CuIn2Sn2 [Fmm2, No. 42] by PET-OMAD-S (machine-learned potential) -> average volume per atom 22.5 Å³/atom
Cr2FeAl [Pmmm, No. 47] by GGA-PBEsol (remark: doubtful) -> average volume per atom 11.5 Å³/atom
LiAuC2 [P-6m2, No. 187] by r²SCAN -> average volume per atom 16.1 Å³/atom
AuCuF6 [R-3, No. 148] by rev-vdW-DF2 -> average volume per atom 13.4 Å³/atom
SrCaMgSe3 [C2/c, No. 15] by HSE -> average volume per atom 25.9 Å³/atom
C5Si3 [Amm2] by LDA -> average volume per atom 9.4 Å³/atom
AsSeCl [C2/m, No. 12], at 4 GPa by LDA -> average volume per atom 21.1 Å³/atom
purple plague (AuAl2) [Fm-3m], -0.5% biaxial strain in the (111) plane by r²SCAN -> average volume per atom 18.0 Å³/atom [measured: unstrained AuAl2 (Fm-3m): volume 18.00 Å³/atom (diffraction)]
BeZn3Te4 [P-4m2, No. 115] by GGA-PBEsol -> average volume per atom 26.4 Å³/atom
VRuGa [I4mm] by HSE -> average volume per atom 13.4 Å³/atom
Hf5Ag [P4/mmm, No. 123] by r²SCAN -> average volume per atom 21.4 Å³/atom
LaAuAl3 [I4mm] by SOGGA -> average volume per atom 20.3 Å³/atom
InAlO3 [R3m, No. 160], at 3 GPa by GGA-PBEsol -> average volume per atom 10.8 Å³/atom
Mn2FePb [P4/mmm] by r²SCAN (remark: doubtful) -> average volume per atom 16.8 Å³/atom
KAcTe2 [P63/mmc, No. 194] by GGA-PBEsol -> average volume per atom 40.2 Å³/atom
Y3PtNi2 [P4/mmm, No. 123] by HSE -> average volume per atom 19.9 Å³/atom